Simulation summary

| Crystal | Space group | Case | Theory | Remark | Result | expt. |
|---|---|---|---|---|---|---|
| WReS2Te2 | Cm | at 2 GPa | HSE06+D3(BJ) | - | DOS within ~0.4 eV of EF 0.114 states/eV per atom | - |
| Sn5Se6 | R-3m | - | rev-vdW-DF2 | - | DOS within ~0.4 eV of EF 0.459 states/eV per atom | - |
| HgCd₆S₃Se₄ | R3m, #160 | - | DFT (r2SCAN) | doubtful | DOS within ~0.4 eV of EF 0.249 states/eV per atom | - |
| ordered PtS₁.₅Te₀.₅ | P1̄, #2 | at p = 2 GPa | WC | - | DOS within ~0.4 eV of EF 0.272 states/eV per atom | - |
| CoIrF6 | P-3 | - | DFT (PBEsol) | - | DOS within ~0.4 eV of EF 0.600 states/eV per atom; spin polarisation near the Fermi level -55.05 %; highest spin magnetic moment among all atomic sites 2.672 μB; energy relative to the R3̄ ordering 36.49 meV atom⁻¹ | - |
| HfCuPb | Pnma, #62 | - | MGGAC | - | DOS within ~0.4 eV of EF 0.489 states/eV per atom | - |
| NiPt | Pmma, #51 | at p = 9 GPa | DFT (PBEsol) | - | DOS within ~0.4 eV of EF 1.603 states/eV per atom; spin polarisation near the Fermi level -33.22 %; highest spin magnetic moment among all atomic sites 0.630 μB | Ni0.5Pt0.5 (alloy, Fm-3m) at ambient pressure: ordered moment 0.28 μB (for Ni, magnetic diffuse neutron scattering) |
| Zr₃PtPdNiAl₃ | P6̄2m, #189 | - | DFT (PBEsol) | - | DOS within ~0.4 eV of EF 0.487 states/eV per atom; energy relative to the P6̄ ordering -1.811 meV atom⁻¹ | - |
| Ba₃Nb₂SnO₉ | P3̄m1, #164 | +2% (101̄0) biaxial strain | DFT (PBEsol) | - | DOS within ~0.4 eV of EF 0.289 states/eV per atom; energy relative to the unstrained structure 9.674 meV atom⁻¹; average in-plane normal stress (+ tensile, − compressive) 5.780 GPa | - |
| Fe₃Ir₂PdNi₆ | Pmm2, #25 | -2.4% (001) biaxial strain | DFT (PBEsol) | - | DOS within ~0.4 eV of EF 1.032 states/eV per atom; spin polarisation near the Fermi level -26.94 %; highest spin magnetic moment among all atomic sites 2.938 μB; energy relative to the unstrained structure 14.46 meV atom⁻¹; average in-plane normal stress (+ tensile, − compressive) -8.707 GPa | - |
| Sn₅S₃Se₆Te | P3m1, #156 | - | N12 | - | DOS within ~0.4 eV of EF 0.181 states/eV per atom | - |
| La₂MnPt₃As₄ | P4̄m2, #115 | AFM, alternating (100) planes | DFT (r2SCAN) | - | DOS within ~0.4 eV of EF 0.329 states/eV per atom; highest spin magnetic moment among all atomic sites 3.994 μB; energy relative to the FM-initialized state 15.46 meV per Mn atom | - |
| Ca4Zn2N2BiSb | I4/mmm | - | DFT (r2SCAN) | - | DOS within ~0.4 eV of EF 0.109 states/eV per atom | - |
| Sr3Ru2O7 | I4/mmm | +5.4% shear strain between [110] and [001] | hybrid DFT (HSE06) | - | DOS within ~0.4 eV of EF 0.168 states/eV per atom; spin polarisation near the Fermi level -96.77 %; highest spin magnetic moment among all atomic sites 1.253 μB; energy relative to the unstrained structure 8.286 meV atom⁻¹; τ 3.768 GPa | - |
| CoNiZrSi₂ | F222, #22 | - | DFT (PBEsol) | - | DOS within ~0.4 eV of EF 0.661 states/eV per atom | - |
| La3Cu2O7 | I4/mmm | on the lattice of La3Pd2O7 | mBEEF | - | DOS within ~0.4 eV of EF 0.213 states/eV per atom | - |
| Fe₁₂GaGe₃ | Imm2, #44 | nonmagnetic calculation | DFT (PBEsol) | - | DOS within ~0.4 eV of EF 1.988 states/eV per atom; E − EFM (reference started ferromagnetic) 240.7 meV per Fe atom | - |
| Pd₉Ni₂Te | P4/mmm, #123 | - | SOGGA11 | - | DOS within ~0.4 eV of EF 1.375 states/eV per atom; spin polarisation near the Fermi level -29.27 %; highest spin magnetic moment among all atomic sites 0.740 μB | - |
| silver aluminum telluride | Amm2, #38 | - | OFR2 | - | DOS within ~0.4 eV of EF 0.186 states/eV per atom | - |
| Zr3NbMg2C2 | P3m1 | P3m1 order with 17% unlike pairs | DFT (r2SCAN) | - | DOS within ~0.4 eV of EF 0.677 states/eV per atom | - |
| Na₆FeS₄ | P6₃mc, #186 | - | DFT (PBEsol) | - | DOS within ~0.4 eV of EF 0.299 states/eV per atom; spin polarisation near the Fermi level -99.74 %; highest spin magnetic moment among all atomic sites 3.145 μB | - |
| FeAl₅ | P6̄2m, #189 | AFM, alternating (101̄0) planes | DFT (LDA) | - | DOS within ~0.4 eV of EF 0.496 states/eV per atom; highest spin magnetic moment among all atomic sites 0.000 μB | - |
| TaNb₆Co₆ | R3̄m, #166 | - | DFT (r2SCAN) | - | DOS within ~0.4 eV of EF 0.999 states/eV per atom | - |
| Ba₅Sr₃Ca₂Zn₂ | I4mm, #107 | 29% unlike-species pairs, I4mm ordering | r2SCAN+SOC | - | DOS within ~0.4 eV of EF 1.230 states/eV per atom | - |
| anticotunnite magnesium germanide | - | -1.6% (001) biaxial strain | DFT (r2SCAN) | - | DOS within ~0.4 eV of EF 0.155 states/eV per atom; energy relative to the unstrained structure 4.373 meV atom⁻¹; average in-plane normal stress (+ tensile, − compressive) -2.169 GPa | - |
| V9S8 | P1 | - | v2-sregTM | - | DOS within ~0.4 eV of EF 0.603 states/eV per atom | - |
| lutetium dodecaboride | Fm3̄m, #225 | same cell size and shape as NpB₁₂ | HISS | - | DOS within ~0.4 eV of EF 0.062 states/eV per atom | - |
| HfZr₃Pb₂As₂ | P3̄m1, #164 | 0% unlike-species pairs, P3̄m1 ordering | DFT (r2SCAN) | - | DOS within ~0.4 eV of EF 0.660 states/eV per atom; energy relative to the P3m1 ordering 1.174 meV atom⁻¹ | - |
| RhIn₃ | P4₂/mnm, #136 | - | DFT (r2SCAN) | - | DOS within ~0.4 eV of EF 0.306 states/eV per atom | - |
| Fe₃Pd₅ | Cmmm, #65 | nonmagnetic calculation | DFT (PBEsol) | - | DOS within ~0.4 eV of EF 2.131 states/eV per atom; E − EFM (reference started ferromagnetic) 955.2 meV per Fe atom | - |
| Zr₂WReS₈ | Pmm2, #25 | - | r2SCAN+D3(BJ) | - | DOS within ~0.4 eV of EF 0.358 states/eV per atom | - |
| OsGaO₄ | P2₁/c, #14 | (100)-plane biaxial strain: +1%, cell clamped out of plane | DFT (r2SCAN) | - | DOS within ~0.4 eV of EF 0.533 states/eV per atom; energy relative to the unstrained structure 3.370 meV atom⁻¹; average in-plane normal stress (+ tensile, − compressive) 5.404 GPa | - |